Calculated properties

compound; symmetry; experiment; method; a-axis lattice constant [Å]; lattice parameter c [Å]; ρ_calc [g/cm^3]; average nearest-neighbor distance ⟨dNN⟩ [Å]; minimum distance between any two atoms [Å]
LaIrGe3; #107; a = 4.434 Å (single crystal, 300 K, single-crystal X-ray diffraction); PBE; 4.472; 10.18; 8.961; 2.609; 2.420